Calculated properties

zinc-blende Si0.5Ge0.5, (110) surface plane, 7.8 Å film, hydrogen-capped
functional: r²SCAN+rVV10
computed direct gap Eg,dir: 1.444 eV

alpha-GaN, (10-10) surface plane, 8.4 Å film
functional: HSE06@PBE
computed direct gap Eg,dir: 2.707 eV
measured: bulk GaN (2H, P63mc): band gap = 3.5 eV (2 K, gap at Gamma)

rock-salt CsI, (001) surface plane, 7.8 Å film
functional: HSE06+D3(BJ)
computed direct gap Eg,dir: 4.832 eV
measured: bulk CsI (Pm-3m): band gap = 6.2 eV

Zn2SSe (P63mc), (10-10) surface, 6.8 Å film
functional: HSE06@PBE
computed direct gap Eg,dir: 2.757 eV

beta-GaS, freestanding sheet, 4 layers
functional: HSE06@PBE
computed direct gap Eg,dir: 2.753 eV
measured: bulk GaS (hexagonal, P63/mmc): smallest direct gap = 3.05 eV

Sn2S3Se (Cm)
functional: HSE06 hybrid DFT
computed direct gap Eg,dir: 1.587 eV

skippenite (Bi2Se2Te) (R-3m)
functional: HSE06@PBE
computed direct gap Eg,dir: 0.945 eV
measured: Bi2Se2Te (alloy, R-3m): band gap = 0.25 eV (ARPES at 10-80 K)

MgZn2S2Se (P3m1), (11-20) surface plane, 4.0 Å film
functional: HSE06@PBE
computed direct gap Eg,dir: 3.793 eV

InGaMgO4 (R3m), (11-20) surface, 8.3 Å film
functional: DFT-LDA
computed direct gap Eg,dir: 1.920 eV

ordered Sn0.5Ge0.5O2 (P21212)
functional: DFT (PBE)
computed direct gap Eg,dir: 1.053 eV

Sb2Se2Te (R-3m), freestanding sheet, 3 layers
functional: PBEsol+D3
computed direct gap Eg,dir: 0.316 eV

anatase TiO2 (I41/amd)
functional: DFT-LDA
computed direct gap Eg,dir: 2.385 eV
measured: smallest direct gap = 3.5 eV (anatase)